First-principles data

[DFT (PBEsol)] Mn2AlB2 MAB phase (space group Cmmm): lattice parameter a = 2.877 Å, b = 11.03 Å, cell parameter along the c axis = 2.807 Å, crystallographic density D_x = 5.910 g/cm^3, mean nearest-neighbour distance = 1.997 Å; vs observed: a = 2.921, b = 11.071, c = 2.897 Å (single crystal, 296 K, single-crystal X-ray diffraction, on the paper's own axes)
[MACE-MPA-0 (machine-learned potential)] SnSiO4 (space group P-42_1m), -0.75% biaxial strain parallel to (001): volume per atom = 10.1 Å3/atom
[DFT (PBEsol)] HfZrO4 (space group I4_1/a), uniaxial strain ε = -2.4% along [001]: lattice parameter a = 5.062 Å, cell parameter along the c axis = 10.06 Å, crystallographic density D_x = 8.598 g/cm^3, mean nearest-neighbour distance = 2.071 Å, shortest Zr nearest-neighbour distance = 2.087 Å, maximum first-shell bond length around zirconium = 2.087 Å
[r2SCAN+rVV10] RuIrO4 (space group P-42_1m), +3% biaxial strain parallel to (110): near-Fermi-level density of states (DOS, window half-width ≈ 0.4 eV) = 0.484 states/eV per atom
[DFT (r2SCAN)] Cs3BrI2 (space group I4/mmm), -1.5% biaxial strain parallel to (001): calculated VBM–CBM gap = 4.47 eV
[DFT (r2SCAN)] LaLuAl2O6 (space group R32): lattice parameter a = 5.303 Å, cell parameter along the c axis = 12.86 Å, crystallographic density D_x = 7.378 g/cm^3, mean nearest-neighbour distance = 1.980 Å, shortest O nearest-neighbour distance = 1.884 Å, maximum first-shell bond length around oxygen = 1.915 Å
[r2SCAN+rVV10] MnBr2 (space group C2/m): highest spin magnetic moment among all atomic sites = 4.494 μ_B; vs observed: MnBr2 (trigonal, P-3m1): ordered moment 5 μB (for Mn, 1.35 K)
[DFT (PBEsol)] WMoO6, two-dimensional crystal, under an in-plane biaxial strain of +2.4%: m_h* (harmonic average over directions) = 1.273 m_e, E_strained − E_unstrained = 11.34 meV atom⁻¹
[DFT (r2SCAN)] PbSiGe2 (space group P-4m2), constrained to the SnSiGe2 lattice: incompressibility = 73 GPa
[MS2] B3 TiC: calculated minimum direct energy gap = 0.576 eV
[DFT (PBEsol)] R8 Ge, at 2.5 GPa: near-Fermi-level density of states (DOS, window half-width ≈ 0.2 eV) = 0.139 states/eV per atom
[DFT (PBE)] NiCuZn2 (space group Pmmm): formation energy per atom = -0.16 eV atom⁻¹
[DFT (r2SCAN)] C (space group Fd-3m), -3% biaxial strain in the (001) plane: electron effective mass = 0.37 m_e; vs observed: unstrained C (diamond, Fd-3m): electron mass 0.386 m_e (single crystal, conductivity, time-resolved cyclotron resonance)
[SevenNet-0 (machine-learned potential)] LuSH (space group P4/nmm): incompressibility = 90 GPa
[CHGNet 0.3.0 (machine-learned potential)] BaSrTiRuO6 (space group P4mm), -2.25% biaxial strain in the (110) plane, other dimensions held: E_strained − E_unstrained = 15.57 meV atom⁻¹, average in-plane stress (σ_xx + σ_yy)/2 (tensile > 0) = -9.076 GPa
[PET-MAD-S 1.6 (machine-learned potential)] InAlAsBi (space group P3m1): lowest Γ-point phonon frequency excluding acoustic modes (imaginary reported as negative) = 38.96 1/cm